Simulation summary

Within r²SCAN+rVV10, LuNi4Au (F-43m) is found to have a computed band gap of 0.0 eV.
AgLiMg2 (Fm-3m) was studied in BEEF-vdW, where its energy of formation equals -0.2 eV per atom.
Within HSE06, Cd2HgMgSe4 (I-42m) ((001) in-plane biaxial strain of -2.4%) (remark: without LO-TO splitting) is found to have a top optical phonon of 292 cm⁻¹.
calcium indium oxide (Fd-3m) ((001) in-plane biaxial strain of -1.2%) was studied in HSE06, where its lowest optical phonon at the zone centre (negative if imaginary) equals 94.66 cm⁻¹.
Within r2SCAN, AlMnNiW (F-43m) is found to have a lattice constant a of 5.862 Å, a density of 10.70 g/cm³, a mean distance to the nearest neighbour of 2.538 Å, a shortest distance from Ni to its first shell of neighbours of 2.538 Å and a longest distance from Ni to its first shell of neighbours of 2.538 Å.
BaCd4N4Sr (C2/m) was studied in r2SCAN (remark: doubtful: the gap is so narrow that the bands may be crossed or inverted), where its computed band gap equals 0.0 eV.
Within LAK, Au3Bi2CsK2 (R-3m) is found to have a mean electron mass of 0.26 electron masses.
Within BEEF-vdW, Co8CrMo (P4/m) (remark: doubtful) is found to have a net moment of 0.8 μB per atom.
silicon(IV) sulfide (P3221) was studied in HSE06, where its lowest optical phonon at the zone centre (negative if imaginary) equals 59.76 cm⁻¹.
BaLaN4 (C2) was studied in r2SCAN, where its resistivity at 300 K equals 25 μΩ cm.
MoSi2-type Au2Al (I4/mmm) (-0.5% biaxial strain in the (001) plane) was studied in PBEsol+SOC, where its lowest optical phonon at the zone centre (negative if imaginary) equals 92.31 cm⁻¹.
GeSiSn (P-3m1) (shear strain of +5.4% between the [11-20] and [1-100] directions) was studied in GFN1-xTB (tight binding), where its energy relative to the unstrained cell equals 6.776 meV/atom and its shear stress equals 1.518 GPa.
AgS2Y (P2/m) was studied in PBEsol, where its lowest optical phonon at the zone centre (negative if imaginary) equals 55.68 cm⁻¹, its mean electronic relative permittivity equals 7.408 and its long-wavelength refractive index (mean over directions) equals 2.722.
AuV (P4/nmm) (at the lattice parameters of TiAu) was studied in TM, where its computed band gap equals 0.0 eV.
Rb2NaInI4 (P2/m) was studied in HSE06, where its computed band gap equals 3.5 eV.
Experiment gives unstrained ZnTiO3 (R-3) a band gap of 3.06 eV. zinc metatitanate (Pnma) (at the lattice parameters of ZnZrO3) was studied in HSE06 (remark: doubtful: a control may not isolate what it is meant to, or may not be quite as described), where its computed smallest direct gap equals 3.636 eV.
Within HSE06, HfZnIn2 (C2/m) is found to have a volume of 20 Å³ per atom.
When CrSe (P63/mmc) is measured, the ordered moment is 2.9 μB (powder, for Cr, in the basal plane, neutron diffraction). Within r2SCAN, NiAs-type chromium monoselenide (remark: not the ground state) is found to have a density of states within about 0.2 eV of the Fermi level of 0.356 states/eV per atom, a mean Fermi velocity of 3.427 10⁵ m/s, a spin polarisation near the Fermi level of 99.37 % and a largest spin moment on one atom of 3.857 μB.
CGeY2 (R-3m) was studied in PBEsol, where its elastic Debye temperature equals 378.5 K.
vanadium dichloride (C2/m) (shear strain of +4.5% between the [010] and [001] directions) was studied in HISS, where its net moment equals 0.0 μB per atom.
Within r2SCAN, TiGe2C3 (P63mc) is found to have an energy of formation of 0.2 eV per atom.
PdCu (P4/mmm) (on the lattice of AuCu) was studied in PET-OMAD-S (machine-learned potential) (remark: without LO-TO splitting), where its top optical phonon equals 192 cm⁻¹.
Within LDA (VWN), Cu2NiRh (Fm-3m) is found to have a net moment of 0.3 μB per atom.
Within LDA, Ba2LaO6Ru (R-3) ((0001) in-plane biaxial strain of +1.5%) (remark: not the ground state) is found to have a net moment of 0.3 μB per atom.
Within LDA, LiNbOsSi (F-43m) is found to have an energy of formation of -0.5 eV per atom.
Experimentally, unstrained SiC (4H, P63mc) has a thermal conductivity of 345 W/(m K) (single crystal, along c, 300 K, semi-insulating). Experimentally, unstrained SiC (hexagonal α, P63mc) has a thermal conductivity of 490 W/(m K) (single crystal, in the basal plane, 298 K). Experimentally, unstrained SiC (α, P63mc) has a thermal conductivity of 490 W/(m K) (300 K). carborundum (P42/mnm) (-2% strain applied along the [100] axis) was studied in PBEsol, where its lowest optical phonon at the zone centre (negative if imaginary) equals 137.5 cm⁻¹, its mean lattice thermal conductivity at 300 K equals 406.8 W/(m K), its lattice thermal conductivity across the c axis at 300 K equals 347.6 W/(m K), its lattice thermal conductivity along the c axis at 300 K equals 525.1 W/(m K) and its mean lattice thermal conductivity at 300 K with a single isotope of each element equals 445.6 W/(m K).
Within PBEsol, SnSi3 (Pmmn) (-2.25% biaxial strain in the (010) plane, other dimensions held) is found to have an energy relative to the unstrained cell of 14.62 meV/atom and a mean in-plane stress, positive in tension of -4.566 GPa.
HfNbMoN3 (P312) was studied in PBEsol, where its bulk modulus equals 320 GPa.
Within r²SCAN+rVV10, MgO4Sn3 (Pmm2) is found to have an energy of formation of -1.7 eV per atom.
AgNaO (Cmme) was studied in PBEsol (remark: without LO-TO splitting), where its top optical phonon equals 476 cm⁻¹.
Within MACE-MPA-0 (machine-learned potential), Al2FeRh (P4/mmm) is found to have a lowest optical phonon at the zone centre (negative if imaginary) of 152.0 cm⁻¹.
Within r2SCAN, KLiHgSe2 (I-4m2) is found to have a hole mass (harmonic mean over directions) of 0.324 m_e.